Simulation summary

Compound, Space group, System, Theory, Remark, Result, expt.
Cs2PbCl4Br2, I4/mmm, -, HSE, -, calculated smallest direct gap 2.184 eV, -
orthorhombic Cd4SSe3, Pmn21, under 4.5 GPa pressure, HSE, -, calculated smallest direct gap 1.866 eV, -
tetragonal magnesium nickel oxide MgNiO2, P4/mmm, -, r²SCAN, without LO-TO splitting, maximum zone-center phonon frequency (no LO-TO splitting) 507 1/cm, -
RbReCl6, R-3, -, PET-OMat-S (machine-learned potential), -, elastic constant C44 3.60 GPa; νH 0.363; polycrystalline longitudinal sound velocity 1.723 km s⁻¹; S-wave velocity of the polycrystalline material 0.800 km s⁻¹; Debye temperature ΘD from the average sound velocity 86.10 K, -
BaMn2SbAs, I4mm, -, optB86b-vdW+SOC, not the ground state, calculated E_gap 0.00 eV, -
Na2Ga2SeTe3, C2, -, GGA-PBEsol, -, unit cell dimension a 11.97 Å; b-axis lattice constant 7.109 Å; c-axis length 6.973 Å; D_calc 4.323 g/cm3; mean distance to the closest neighbouring atom 2.605 Å; angle between the a and c axes of the conventional cell 123.1 degrees, -
delafossite CuInO2, R-3m, [0001] axis strained uniaxially by -0.5%, PET-MAD-S 1.6+D3(BJ) (machine-learned potential), -, V/N 13.5 Å^3/atom, unstrained CuInO2 (R-3m): volume 13.60 Å³/atom (diffraction)
monoclinic La3PSSe, C2, -, HSEsol, -, density of states N(E) averaged over approximately EF ± 0.4 eV 0.359 states/eV per atom; mixing energy relative to La3PSe2 and La3PS2 in the Immm structure 5.156 meV per atom, -
tetragonal yttrium zirconium phosphide Y2ZrP3, I4/mmm, -, r²SCAN, without LO-TO splitting, maximum zone-center phonon frequency (no LO-TO splitting) 334 1/cm, -
cubic TiIrPdCu intermetallic, F-43m, -, rMS-RPBEl, -, formation energy per atom -0.51 eV per atom, -
LuWO4, P2/c, +1.6% biaxial strain in the (010) plane, BEEF-vdW, -, "density of states N(E) averaged over approximately EF ± 0.4 eV 0.502 states/eV per atom; E_strain 4.640 meV per atom; average in-plane normal stress (+ tensile, − compressive) 3.993 GPa", -
RuMn, R-3m, -, PET-OMat-S (machine-learned potential), not the ground state, V/N 12.5 Å^3/atom, -
CaLaPdZn2, Imm2, -, r2SCAN+SOC, -, density of states N(E) averaged over approximately EF ± 0.2 eV 0.646 states/eV per atom, -
tetragonal CaCuIn5 intermetallic, P4/mmm, -, optPBE-vdW, -, V/N 24.9 Å^3/atom, -
rhombohedral Pt2NiAl3 intermetallic, R3m, +1% equibiaxial strain in (11-20), r²SCAN, without LO-TO splitting, maximum zone-center phonon frequency (no LO-TO splitting) 322 1/cm, -
monoclinic ClSbSe, C2/m, +2% equibiaxial strain in (100), LDA, -, calculated smallest direct gap 1.149 eV, -
orthorhombic La2PdGa intermetallic, Amm2, -, SevenNet-l3i5 (machine-learned potential), doubtful: it relaxed to a cell whose proportions differ from the given one's by over 8%, V/N 26.9 Å^3/atom, -
trigonal hafnium niobium tantalum nitride HfNb2TaN4, P3m1, -, r2SCAN+SOC, -, V/N 10.8 Å^3/atom, -
hexagonal LaZn2Ga3 intermetallic, P6/mmm, -, HSE, -, lowest zone-center optical phonon frequency (negative if imaginary) 45.95 1/cm, -
orthorhombic As2Ga5PSb2, Imm2, -, PET-OMat-S (machine-learned potential), without LO-TO splitting, maximum zone-center phonon frequency (no LO-TO splitting) 329 1/cm, -
KAg3ZrSe4, P-43m, -0.8% uniaxial strain along [110], AM05, -, calculated E_gap 1.20 eV, -
monoclinic GeK2SeTe, P21/m, -, r2SCAN+rVV10, -, effective mass of electrons 0.32 mₑ, -
monoclinic AgBO2, C2/m, -, r2SCAN+rVV10, -, effective mass of electrons 0.69 mₑ, -
trigonal magnesium mercury zinc selenide Mg2HgZn3Se6, P3m1, -, SevenNet-l3i5 (machine-learned potential), -, lowest zone-center optical phonon frequency (negative if imaginary) 21.85 1/cm, -
rhombohedral Sb2Te3, R-3m, +0.8% uniaxial strain along [1-100], SCAN+rVV10, -, E_strain 0.317 meV per atom; σ_uniaxial (tensile > 0) 0.417 GPa, -
cubic AsB, -, [001] axis strained uniaxially by +3%, r2SCAN+D3(BJ)-ATM, -, E_strain 10.13 meV per atom; σ_uniaxial (tensile > 0) 8.034 GPa, -
orthorhombic potassium copper oxide KCuO, Cmcm, -, r2SCAN+D3(BJ)-ATM, -, V/N 20.8 Å^3/atom, KCuO (I-4m2): volume 19.82 Å³/atom (diffraction)
rhombohedral scandium thallium indium chloride ScTl2InCl6, R3, -, MACE-MPA-0 (machine-learned potential), without LO-TO splitting, maximum zone-center phonon frequency (no LO-TO splitting) 253 1/cm, -
tetragonal cesium cobalt phosphide CsCo2P2, I4/mmm, -, GAM, without LO-TO splitting, maximum zone-center phonon frequency (no LO-TO splitting) 404 1/cm, -
tetragonal Al2AsInP2, I-4m2, [110] axis strained uniaxially by -1.2%, HSEsol, -, calculated E_gap 1.97 eV, -
3R-S2W, R3m, under 0.5 GPa pressure, HSE06+D3(BJ), -, calculated E_gap 1.31 eV, "S2W (3R, R3m) at ambient pressure: optical gap 2.07 eV"
orthorhombic Pt3Ag intermetallic, Cmmm, -, LDA, -, lowest zone-center optical phonon frequency (negative if imaginary) 86.47 1/cm, -